First-principles data

| compound | space group | experimental value | functional | B_0 [GPa] |
|---|---|---|---|---|
| Zn3HgBe2S6 | P3m1 | - | MACE-MPA-0+D3(BJ) (machine-learned potential) | 80 |
| ordered AlP0.5As0.5 | R3m | - | GFN1-xTB (tight binding) | 68 |
| Ca2TiSnO6 | Pmm2 | - | MACE-MPA-0 (machine-learned potential) | 102 |
| geikielite (MgTiO3) | R-3 | bulk modulus = 161 GPa (single crystal, high-pressure single-crystal X-ray diffraction) | SevenNet-0 (machine-learned potential) | 159 |
| AlScO3 | R32 | AlScO3 (orthorhombic perovskite, Pnma): bulk modulus = 218 GPa (298 K) | MACE-MPA-0 (machine-learned potential) | 190 |
| Ga3InSc2N6 | Pm | - | PET-OMat-S (machine-learned potential) | 188 |
| MoNbTi2S8 | C2/m | - | GFN1-xTB (tight binding) | 28 |
| ordered Sn0.5Ge0.5 | F-43m | - | DFT (r2SCAN) | 56 |